{"formula": "Sn2Si4C3Ge3", "sg": "Pmm2", "case": "(010) biaxial strain, ε = +2%", "xc": "r2SCAN meta-GGA", "longest Sn bond length in the first coordination shell [Å]": 2.295, "ε⊥ (normal to the (010) plane) [%]": -0.935}
{"formula": "C6H6BIO2", "sg": "P-1", "xc": "PBEsol+D3", "effective mass of electrons [m₀]": 1.83}
{"formula": "SnGaF5", "sg": "Immm", "xc": "HSE06 hybrid DFT", "computed Eg (direct) [eV]": 5.325}
{"formula": "Ti3NbCu2", "sg": "P4/mmm", "case": "(100) biaxial strain, ε = -1.2%", "xc": "OFR2", "electronic DOS in a window of about ±0.2 eV centered on the Fermi energy [states/eV per atom]": 1.443}
{"formula": "PbSn2HgS4", "sg": "Cmmm", "xc": "PET-MAD-S 1.6 (machine-learned potential)", "polycrystalline shear modulus in the Voigt-Reuss-Hill approximation [GPa]": 19.88, "VRH Young's modulus [GPa]": 53.65, "Hill-averaged Poisson ratio": 0.350, "longitudinal sound velocity vl (polycrystalline) [km s⁻¹]": 3.601, "transverse sound velocity vt of the polycrystalline aggregate [km s⁻¹]": 1.732, "θD from elastic constants [K]": 200.3}
{"formula": "Cu2MnSiS3Se", "sg": "Cm", "case": "at 5 GPa", "xc": "HSE06 hybrid DFT", "a [Å]": 7.596, "lattice parameter b [Å]": 7.578, "c-axis lattice parameter [Å]": 6.336, "ρ [g/cm^3]": 4.351, "⟨dNN⟩ [Å]": 2.203, "distance from selenium to the closest atom in its first coordination shell [Å]": 2.243}
{"formula": "SnTe3", "sg": "P4/mmm", "xc": "r2SCAN meta-GGA", "V/N [A^3/atom]": 32}
{"formula": "TiAl3-type TaPd3", "case": "(110) biaxial strain, ε = +0.5%", "xc": "r2SCAN meta-GGA", "electronic DOS in a window of about ±0.2 eV centered on the Fermi energy [states/eV per atom]": 0.342, "mean carrier speed at the Fermi energy [10⁵ m/s]": 5.537, "strain-induced change in total energy [meV per atom]": 1.011, "half-trace of the in-plane stress tensor (compression negative) [GPa]": 2.058}
{"formula": "U2Ta", "sg": "P6/mmm", "xc": "DFT-LDA", "electronic DOS in a window of about ±0.2 eV centered on the Fermi energy [states/eV per atom]": 1.502, "mean carrier speed at the Fermi energy [10⁵ m/s]": 2.121}
{"formula": "Zr2AuNiCu2In2", "sg": "P-4m2", "xc": "DFT-LDA", "remark": "doubtful: it includes the strain energy of another functional's geometry", "E_form [eV atom⁻¹]": -0.4}
{"formula": "Ca2PtAu", "sg": "Amm2", "xc": "GGA-PBEsol", "remark": "without LO-TO splitting", "highest Γ-point phonon frequency [cm⁻¹]": 208}
{"formula": "C19Cr2Fe3O19Sb2", "sg": "P-1", "case": "under uniaxial strain of -2% in the [010] direction", "xc": "HSE06 hybrid DFT", "computed Eg (direct) [eV]": 2.811}
{"formula": "CoSe2", "sg": "C2/m", "case": "at 3 GPa", "xc": "GGA-PBEsol", "V/N [A^3/atom]": 16, "observed": "CoSe2 (Pa-3) at ambient pressure: volume = 16.76 Å³/atom (diffraction)"}
{"formula": "Ni9SbSn2", "sg": "P4/mmm", "xc": "GGA-PBEsol", "E_form [eV atom⁻¹]": -0.2}
{"formula": "Sb4SeTe5", "sg": "Imm2", "case": "at 4.5 GPa", "xc": "HSE06 hybrid DFT", "electronic DOS in a window of about ±0.2 eV centered on the Fermi energy [states/eV per atom]": 0.523}
{"formula": "Sc3Ga2Al2N7", "sg": "R3m", "case": "under uniaxial strain of +1.2% in the [11-20] direction", "xc": "r2SCAN meta-GGA", "remark": "doubtful: the result may have an error that comes from the set-up or the analysis", "effective mass of electrons [m₀]": 0.45}
{"formula": "europium diselenide", "sg": "I4/mmm", "xc": "GGA-PBEsol", "V/N [A^3/atom]": 23}
{"formula": "MgNbVO6", "sg": "Cm", "xc": "HSE06 hybrid DFT", "average Nb-site bond length (4 nearest neighbors) [Å]": 1.865}
{"formula": "Ni2AgCuSn4", "sg": "P-3m1", "xc": "GGA-PBEsol", "electronic DOS in a window of about ±0.2 eV centered on the Fermi energy [states/eV per atom]": 0.408, "polycrystalline shear modulus in the Voigt-Reuss-Hill approximation [GPa]": 39.32, "VRH Young's modulus [GPa]": 104.8, "C11 [GPa]": 142.9, "C12 [GPa]": 91.41, "C13 [GPa]": 76.20}
{"formula": "Hg3Zn4Te7", "sg": "R3m", "case": "(0001) biaxial strain, ε = -1.5%", "xc": "r2SCAN meta-GGA", "strain-induced change in total energy [meV per atom]": 3.917, "half-trace of the in-plane stress tensor (compression negative) [GPa]": -1.314}
{"formula": "Pb4SbAsBr2", "sg": "I-4m2", "case": "(001) biaxial strain, ε = +1.5%", "xc": "HSE06 hybrid DFT", "remark": "doubtful: the gap is so narrow that the bands may be crossed or inverted", "computed energy band gap [eV]": 0.1}
{"formula": "alpha-boric oxide", "case": "initialized in the P31 phase", "xc": "DFT-LDA", "remark": "doubtful: it includes the strain energy of another functional's geometry", "E_form [eV atom⁻¹]": -2.7, "observed": "formation enthalpy = -1272 kJ/mol, or -2.637 eV/atom (hexagonal)"}
{"formula": "Ge3NO4F3", "sg": "R3", "xc": "HSE06 hybrid DFT", "computed energy band gap [eV]": 2.8}
{"formula": "Ag3InP2O8", "sg": "C2/m", "xc": "mBJ", "remark": "doubtful", "hole effective mass (harmonic mean over directions) [m₀]": 4.375}
{"formula": "PtIr2Si2", "sg": "P-3m1", "xc": "r2SCAN meta-GGA", "remark": "without LO-TO splitting", "highest Γ-point phonon frequency [cm⁻¹]": 377}
{"formula": "SOI2", "sg": "P21/m", "xc": "rev-vdW-DF2", "a [Å]": 4.132, "lattice parameter b [Å]": 13.11, "c-axis lattice parameter [Å]": 4.357, "ρ [g/cm^3]": 4.263, "⟨dNN⟩ [Å]": 2.044, "β (conventional cell) [deg]": 94.70}
{"formula": "wolframite-type scandium orthotantalate", "sg": "P2/c", "xc": "r2SCAN meta-GGA", "remark": "doubtful", "effective mass of electrons [m₀]": 1.59}
{"formula": "Mn4Co3Pt", "sg": "P4/mmm", "xc": "r2SCAN meta-GGA", "E_form [eV atom⁻¹]": -0.3}
{"formula": "Ta2Ru4CuNi", "sg": "P4/mmm", "xc": "SevenNet-0 (machine-learned potential)", "V/N [A^3/atom]": 14}
{"formula": "Pb5Se5O", "sg": "C2/m", "xc": "GGA-PBEsol", "electronic DOS in a window of about ±0.4 eV centered on the Fermi energy [states/eV per atom]": 0.441}
{"formula": "NaBiS2", "sg": "R3m", "xc": "RPA@r2SCAN", "remark": "doubtful: it includes the strain energy of another functional's geometry", "E_form [eV atom⁻¹]": -0.9}
{"formula": "TiWRu2Si4", "sg": "P2/m", "xc": "r2SCAN meta-GGA", "E_form [eV atom⁻¹]": -0.4}